When unstrained SnSe2 (P-3m1) is measured, the thermal conductivity is 0.9 W/(m K) (single crystal, along c, 300 K, laser flash) and the thermal conductivity is 6.9 W/(m K) (single crystal, in the basal plane, 300 K, laser flash). rev-vdW-DF2 predicts that 1T-stannic selenide (ε_[0001] = +1%, uniaxial) has a lowest optical phonon at the zone centre (negative if imaginary) of 117.6 cm⁻¹, a mean lattice thermal conductivity at 300 K of 5.012 W/(m K), a lattice thermal conductivity across the c axis at 300 K of 6.968 W/(m K), a lattice thermal conductivity along the c axis at 300 K of 1.101 W/(m K) and a mean lattice thermal conductivity at 300 K with a single isotope of each element of 5.088 W/(m K).
PBEsol on HSE06 bands + spin-orbit coupling gives ZrPtSn (space group F-43m) (-1.5% uniaxial strain along [001]) an electron mobility at 300 K (mean over directions) of 96.02 cm²/(V s), an electron mobility at 300 K (along the stress) of 84.06 cm²/(V s), an electron mobility at 300 K (across the stress, on average) of 102.0 cm²/(V s), a hole mobility at 300 K (mean over directions) of 166.9 cm²/(V s), a hole mobility at 300 K (along the stress) of 185.2 cm²/(V s) and a hole mobility at 300 K (across the stress, on average) of 157.8 cm²/(V s).
GGA-PBEsol predicts that hexagonal Ag8Ca2HgZn (space group P-6m2) has an elastic constant C33 of 148.6 GPa, an elastic constant C44 of 27.08 GPa, a Poisson's ratio (Hill average) of 0.330, a longitudinal speed of sound in a polycrystal of 3.833 km/s, a transverse speed of sound in a polycrystal of 1.931 km/s and an elastic Debye temperature of 236.7 K.
GGA-PBEsol gives IrPt (space group Pmma) (on the lattice of CoPt) a lowest optical phonon at the zone centre (negative if imaginary) of 106.7 cm⁻¹.
PBEsol+D3 predicts that rhombohedral Al4As7In4N (space group R3m) (remark: doubtful: it includes the strain energy of another functional's geometry) has an energy of formation of -0.29 eV/atom.
GGA-PBEsol gives zinc-blende ZnSe (+3.38% [110]/[001] shear strain) an energy relative to the unstrained cell of 3.221 meV/atom and a shear stress of 1.331 GPa.
Experimentally, GeO2 (rutile, P42/mnm) has an optical gap of 5.35 eV (direct-allowed transition). DD-RSH-CAM gives GeO2 (space group Pa-3) a calculated band gap of 4.22 eV.
DFT-LDA predicts that monoclinic Ag3Ni2Pd5 (space group Pm) has a calculated band gap of 0.00 eV.